Experimentally, unstrained CaMoO4 (tetragonal scheelite, I41/a) has a band gap of 4.5 eV (single crystal, optical absorption).
Task: estimate the HSE result for scheelite-type CaMoO4 [I41/a] (+1% biaxial strain in the (110) plane).
Answer: theoretical lowest direct bandgap 5.047 eV, E_strained − E_unstrained 1.078 meV/atom and mean in-plane stress (negative in compression) 1.324 GPa

Task: estimate the mBJ result for HfOTe [P4/nmm].
Answer: theoretical lowest direct bandgap 1.657 eV